DFT results

antifluorite dimagnesium silicide, uniaxial strain ∥ [111]: +2.4% by HSE06@PBE → calculated minimum direct energy gap 2.300 eV [lab value: unstrained Mg2Si (Fm-3m): smallest direct gap 2.17 eV (roughly, at 77 K, by reflectivity)]
strontium zirconium trioxide (space group No. 62), (100) biaxial strain, ε = +1% by HSE06 → calculated minimum direct energy gap 5.281 eV, strain-induced change in total energy 2.589 meV atom⁻¹, average in-plane normal stress (+ tensile, − compressive) 2.963 GPa
orthorhombic iron disilicide, (100) biaxial strain, ε = -1.5% by HSE06 → calculated minimum direct energy gap 1.768 eV, strain-induced change in total energy 8.966 meV atom⁻¹, average in-plane normal stress (+ tensile, − compressive) -8.144 GPa [lab value: unstrained FeSi2 (Cmce): smallest direct gap 0.83 eV]
Li₂MgSnS₄ (lithium magnesium tin sulfide) (space group No. 82) by AM05 → calculated minimum direct energy gap 2.561 eV
C12H12Cl4N2Ni (space group P-1), on the lattice of C12H12Cl4N2Pd by vdW-DF3-opt2 → calculated minimum direct energy gap 0.637 eV
NaCu₂VS₄ (sodium copper vanadium sulfide) (space group No. 111), uniaxial strain ∥ [110]: +1.2% by LDA → calculated minimum direct energy gap 1.054 eV
Pb₂Hg₂ZnSe₅ (lead mercury zinc selenide) (space group No. 119) by TASK → calculated minimum direct energy gap 1.289 eV
Bi₂FInO₄ (space group No. 12), (001) biaxial strain, ε = +0.8% by LDA → calculated minimum direct energy gap 2.230 eV